{"compound": "trigonal NbVS2Se2", "space_group": "P-3m1, trigonal", "system": "FM state", "method": "rVV10+SOC", "net moment [μB/atom]": 0.13}
{"compound": "triclinic C10H8Cl2F2N2Pt", "space_group": "P-1, triclinic", "system": "under an applied pressure of 1 GPa", "method": "r²SCAN+D3(BJ)", "remark": "without LO-TO splitting", "top optical phonon [cm-1]": 3245}
{"compound": "tetragonal MgCu2SiSe4", "space_group": "I-42m, tetragonal", "method": "PBEsol", "lowest optical phonon at the zone centre (negative if imaginary) [cm⁻¹]": 52.90}
{"compound": "Cd3N2", "space_group": "R-3c", "method": "vdW-DF-cx", "volume [Å³/atom]": 15.6}
{"compound": "orthorhombic intermetallic Ti5Al", "space_group": "Cmmm, orthorhombic", "system": "-1.6% isotropic strain within the (001) plane", "method": "r2SCAN", "volume [Å³/atom]": 16.6}
{"compound": "hexagonal HfSSe", "space_group": "P6_3mc, hexagonal", "method": "rev-vdW-DF2", "elastic constant C13 [GPa]": 8.77, "elastic constant C33 [GPa]": 37.52, "elastic constant C44 [GPa]": 7.58, "Poisson's ratio (Hill average)": 0.243}
{"compound": "orthorhombic Ti3Ru3IrPt2Sn3", "space_group": "Imm2, orthorhombic", "system": "uniaxial strain ∥ [100]: +2.25%", "method": "r²SCAN+D3(BJ)-ATM", "remark": "doubtful: the average over energy may be far from the value at the Fermi level itself, and can even change the other way", "density of states within about 0.4 eV of the Fermi level [states/eV per atom]": 0.330}
{"compound": "orthorhombic zinc nickel oxide (ZnNiO2)", "space_group": "Pmmm, orthorhombic", "method": "AM05", "largest spin moment on one atom [μB]": 1.244}
{"compound": "D0a NbNi3", "system": "uniaxial strain ∥ [100]: -2%", "method": "r²SCAN+rVV10", "volume [Å³/atom]": 11.8, "experimental value": "unstrained NbNi3 (Pmmn): volume = 12.32 Å³/atom (diffraction)"}
{"compound": "trigonal tantalum tungsten titanium carbide (Ta3WTi2C6)", "space_group": "P-3m1, trigonal", "method": "optB86b-vdW", "remark": "doubtful: it includes the strain energy of another functional's geometry", "energy of formation [eV/atom]": -0.67}
{"compound": "tetragonal Ga5As2Bi3", "space_group": "I-4m2, tetragonal", "method": "PET-MAD-S 1.6 (machine-learned potential)", "energy of formation [eV/atom]": -0.15}
{"compound": "CuCoAl", "space_group": "P-62m", "method": "SevenNet-l3i5 (machine-learned potential)", "volume [Å³/atom]": 12.3}